TaAu3 in I4/mmm / r2SCAN+rVV10 / formation energy 0.02 eV/atom
monoclinic Ga2S3 in Cc / r2SCAN+rVV10 / formation energy -0.82 eV/atom [experimental value: formation enthalpy = -516 kJ/mol, or -1.07 eV/atom (298 K, thermochemical tables)]
Zr3Zn in P4/mmm / DFT (r2SCAN) / formation energy -0.13 eV/atom
TiNi in Fd-3m, no spin / DFT (r2SCAN) / formation energy -0.33 eV/atom [experimental value: TiNi (phase not stated): formation enthalpy = -16.05 kcal/mol (298 K)]
Hg5CdS6 in C2 / hybrid DFT (HSE06) / formation energy -0.31 eV/atom
VBO4 in I-4 / DFT (r2SCAN) / formation energy -2.49 eV/atom
Ca2Ta2O7 in Fd-3m / DFT (r2SCAN) / formation energy -3.31 eV/atom
MgCu2Sn in P63/mmc / DFT (r2SCAN) / formation energy -0.05 eV/atom
ThOs2P2 in P3221 / DFT (r2SCAN) / formation energy -0.92 eV/atom
TbReCo in Cmcm / DFT (r2SCAN) / formation energy -0.12 eV/atom
Y2AlGe2 in P4/mbm / DFT (r2SCAN) / formation energy -0.80 eV/atom
Mn7IrO16 in Cmmm / r2SCAN+U / formation energy -1.72 eV/atom
CaPtHf2O6 in Cmmm / DFT (r2SCAN) / formation energy -3.02 eV/atom
copper disulfide in Pa-3 / DFT (PBEsol) / formation energy -0.18 eV/atom
Cu2FeSiSe4 in I-42m / DFT (r2SCAN) / formation energy -0.38 eV/atom
Sr2YbNb4O8Te in P21/m / DFT (PBEsol) / formation energy -2.60 eV/atom
CrB2 in R-3m / DFT (r2SCAN) / formation energy -0.34 eV/atom [experimental value: CrB2 (hexagonal, P6/mmm): formation enthalpy = -125.5 kJ/mol (298 K)]
Zn2Al2SnAs4Se in I-4m2 / DFT (r2SCAN) / formation energy -0.45 eV/atom
SiB6As in P-1 / r2SCAN+rVV10 / formation energy -0.16 eV/atom
magnesium tungsten oxide in Cmmm / DFT (r2SCAN) / formation energy -2.50 eV/atom [experimental value: MgWO4 (P2/c): formation enthalpy = -345.2 kcal/mol (298 K)]
Sc3B3N in Cmcm / DFT (PBEsol) / formation energy -1.13 eV/atom
Cd3Zn17O20 in Pmm2 / PBE0 / formation energy -1.45 eV/atom
W2OsN in P63/mmc / DFT (r2SCAN) / formation energy -0.25 eV/atom
Ag2Ru3Te6S in Pm / DFT (r2SCAN) / formation energy -0.26 eV/atom